According to HSE06@PBE, orthorhombic SiSe2 (under biaxial strain of -1.5% in the (001) plane) has a computed min. direct gap of 2.819 eV.

According to GLLB-SC, tetragonal CaMgNH in I41md, #109 (remark: doubtful) has a reciprocal of the direction-averaged inverse hole effective mass of 1.225 m₀.

According to DFT (LDA), tetragonal Pb2CuN2 in I4/mmm, #139 (remark: doubtful) has an electronic DOS in a window of about ±0.2 eV centered on the Fermi energy of 0.324 states/eV per atom.

At the DFT (r2SCAN) level, orthorhombic Li2MnTa2O7 in Cmcm, #63 shows a magnetization M of 0.00 μB per atom.

According to DFT (LDA), monoclinic Si2GeN4 in P21/m, #11 (-1% [100] uniaxial strain) has a longest center-to-vertex distance in the Ge coordination polyhedron of 1.836 Å and a mean transverse normal strain of 0.285 %.

According to DFT-PBEsol, rhombohedral In2Al5As5Sb2 in R3m, #160 has a lowest q = 0 optical phonon frequency ν_opt (minus sign if imaginary) of 22.95 cm-1.

According to PET-MAD-S 1.6 (machine-learned potential), Sc3Ga2Al3N8 in P3m1 has a heat of formation of -1.44 eV/atom.

At the DFT-PBEsol level, orthorhombic AuAg2Sb3 in Fmm2, #42 (keeping the AuAg2In3 lattice) (remark: doubtful) shows an electronic DOS in a window of about ±0.2 eV centered on the Fermi energy of 0.411 states/eV per atom.

At the DFT-PBEsol level, tetragonal CaSrHf2O6 in P4/mmm, #123 shows a heat of formation of -3.31 eV/atom.

At the DFT (LDA) level, rhombohedral Mn2OS in R-3m, #166 (spin-restricted) shows a V/N of 9.2 Å³ per atom.

At the DFT-PBE level, HfSTe in P63mc (remark: doubtful: it includes the strain energy of another functional's geometry) shows a heat of formation of -1.02 eV/atom.

According to PET-OMat-S (machine-learned potential), Ruddlesden-Popper La2CoO4 in I4/mmm, #139 has a V/N of 13.7 Å³ per atom. Measurements on La2CoO4 (Cmce) find a volume of 13.50 Å³/atom (diffraction).